Calculated properties

DFT (PBEsol) predicts that KCo2As2 (I4/mmm) has a formation energy of -0.41 eV/atom.

DFT (r2SCAN) gives Li2ZnIn2 (I4_1/amd) a formation energy of -0.26 eV/atom.

DFT (r2SCAN) predicts that Sc2Al2SiC3O2 (P3m1) has a formation energy of -1.52 eV/atom.

DFT (r2SCAN) predicts that Ho2MgZrAs4 (P4/mmm) has a formation energy of -1.34 eV/atom.

When Pb3O2(CO3) (Pnma) is measured, the formation enthalpy is -1142 kJ/mol (298 K). r2SCAN+rVV10 gives Pb3O2(CO3) (P2_1/m) a formation energy of -1.42 eV/atom.

Experiment gives CaHCl (P4/nmm) a formation enthalpy of -504.2 kJ/mol (at 298 K). rev-vdW-DF2 predicts that PbFCl-type CaHCl (P4/nmm) has a formation energy of -1.69 eV/atom.

Experimentally, NaHg (Cmcm) has a formation enthalpy of -11 kcal/mol. DFT (r2SCAN) predicts that NaHg (Fd-3m) has a formation energy of -0.24 eV/atom.

DFT (r2SCAN) predicts that Na2LiVO4 (I-4) has a formation energy of -2.40 eV/atom.

r2SCAN+rVV10 predicts that PbSnI4 (Pmm2) has a formation energy of -0.59 eV/atom.

optB86b-vdW predicts that BiSnBr (P3m1) has a formation energy of -0.22 eV/atom.

DFT (PBEsol) predicts that C15 TaBe2 has a formation energy of -0.19 eV/atom.

r2SCAN+rVV10 gives lithium orthoniobate (C2/m) a formation energy of -2.64 eV/atom.